Co3RhAs4P4 in P1, triclinic by DFT-r2SCAN => m_e* 0.97 m₀
Ca7MgC16 in Fmmm, orthorhombic by DFT-PBEsol => m_e* 0.49 m₀
ScIn2N3 in P-3m1, trigonal by DFT-HSE06 => m_e* 0.18 m₀
Cs2Hg2Br2ICl3 in Pm, monoclinic by DFT-PBEsol => m_e* 0.46 m₀
K2AgAuSeS in Cm by r2SCAN+SOC => m_e* 0.25 m₀
CuZrF6 in C2/m, monoclinic by PBEsol+U (remark: doubtful) => m_e* 1.62 m₀
In2Ga2Se5Te in Cm, monoclinic, isolated sheet, layer number N = 1 by rVV10 => m_e* 0.17 m₀
MgMn2O8 in P-3m1 by rVV10 => m_e* 3.14 m₀
ZnGa2S2TeSe in P1 by DFT-PBEsol => m_e* 0.16 m₀
Co4P4TeSe3 in Pc by DFT-PBEsol => m_e* 1.61 m₀
AlB3N2P2 in Cm, monoclinic by rev-vdW-DF2 => m_e* 0.76 m₀
Na2AgTl3S6 in C2/m, monoclinic by DFT-r2SCAN => m_e* 0.57 m₀
Sr2In3GaO8 in R-3m, rhombohedral by r2SCAN+D3(BJ)-ATM => m_e* 0.30 m₀
NaAlSe2 in I-42d, tetragonal by DFT-PBEsol => m_e* 0.22 m₀
Li2Ba2BiSb in Imma by DFT-r2SCAN (remark: doubtful) => m_e* 0.58 m₀
RbAuSeS2 in C2/c, monoclinic by WC => m_e* 0.57 m₀
K2MgZrSe3S in Pm, monoclinic by DFT-PBEsol => m_e* 0.53 m₀
GaS2 in P-1, triclinic, isolated sheet, layer number N = 1 by HISS (remark: doubtful) => m_e* 0.36 m₀
Ge3As2P in C2/m, monoclinic by r2SCAN+D3(BJ) (remark: doubtful) => m_e* 0.41 m₀
Cu2Ga4P2SeS3 in C2, monoclinic by DFT-PBEsol => m_e* 0.10 m₀
tetragonal SrTiO3 in I4/mcm by DFT-r2SCAN => m_e* 0.62 m₀ [expt.: electron mass 1.5 m_e (single crystal, quantum oscillations)]
Fr2Na3Br5 in C2/m by DFT-r2SCAN => m_e* 0.34 m₀
Hf2Pt3S7Se3 in Cm, sheet, 2 layers by r2SCAN+D3(BJ) => m_e* 0.48 m₀
Al2Ge2O7 in C2/c, monoclinic by DFT-r2SCAN => m_e* 0.40 m₀